Calculated properties

With PBE, we obtain for VZr₃N₄ (Cmmm) a DOS near EF (about ±0.2 eV) of 0.387 states/eV per atom, a spin polarization near EF of 11.15 % and a maximum spin magnetic moment on a single atom of 1.523 μ_B.

Calculations on cubic lanthanum dihydride (CaF2-type starting structure) with PW91 yield a DOS near EF (about ±0.2 eV) of 0.328 states/eV per atom and an avg. Fermi velocity vF of 4.950 10⁵ m/s.

Calculations on K₅NCl₂ (P4/mmm) with SevenNet-0 (machine-learned potential) yield a formation energy per atom of -0.76 eV atom⁻¹.

With SevenNet-l3i5 (machine-learned potential), we obtain for Zn₃SeTe₂ (Cmc2₁) (+4.5% (001) biaxial strain, out-of-plane dimension fixed) a strain energy Es of 34.45 meV/atom and a mean in-plane normal stress in the tension-positive convention of 3.969 GPa.

Calculations on ordered AlP₀.₅As₀.₅ (P3m1) (+1% strain applied along the [0001] axis) with HSE06@PBE yield a calculated band-gap energy of 1.88 eV.

With PBE, we obtain for AgCu₂Al (R3̄m) (pressurized to 16 GPa) a calculated band-gap energy of 0.00 eV.

With MACE-MPA-0 (machine-learned potential), we obtain for Zr₄C₃N (R3̄m) an average volume per atom of 12.9 A^3/atom.

In experiments on HgTe (F-43m), the longitudinal speed of sound is 2.76 km/s (298 K) and the Debye temperature is 144 K (sphalerite, 0 K). With SevenNet-0+D3(BJ) (machine-learned potential), we obtain for mercury(II) telluride (F4̄3m) a longitudinal sound velocity vl (polycrystalline) of 2.494 km s⁻¹, a polycrystalline transverse sound velocity of 0.917 km s⁻¹ and a Debye temperature derived from elastic moduli of 94.51 K.

With AM05, we obtain for Ti₃VB₄ (Pm) a DOS near EF (about ±0.2 eV) of 0.491 states/eV per atom.

With PBE, we obtain for cubic perovskite lead hafnium oxide (remark: doubtful) a lowest optical-branch frequency at the BZ center (negative for an imaginary mode) of -105.3 1/cm.

When HgY (Pm-3m) is measured, the volume is 24.92 Å³/atom (diffraction). With PBE, we obtain for HgY (Pm3̄m) an average volume per atom of 25.9 A^3/atom.

Calculations on BiSbSe₃ (Cm) with PBE+D3(BJ) yield an average volume per atom of 26.8 A^3/atom.

Calculations on LiHg₂Al₂ (P4/nmm) with PET-OMAD-S (machine-learned potential) yield a lowest optical-branch frequency at the BZ center (negative for an imaginary mode) of 19.60 1/cm.

Calculations on hafnium germanate (Cmmm) with PBEsol yield an average electron effective mass of 0.34 m0.

Calculations on MgLiSn (F4̄3m) with PBE yield a bulk modulus B0 of 34 GPa.

Calculations on Cs₂HgInF₆ (Fm3̄m) (pressurized to 3 GPa) with PBEsol yield a lattice parameter a of 9.052 angstrom, a mass per unit volume of 6.227 g/cm³, an average nearest-neighbor distance ⟨dNN⟩ of 2.338 angstrom and an average nearest-neighbor distance at the 6-coordinate In site of 2.074 angstrom.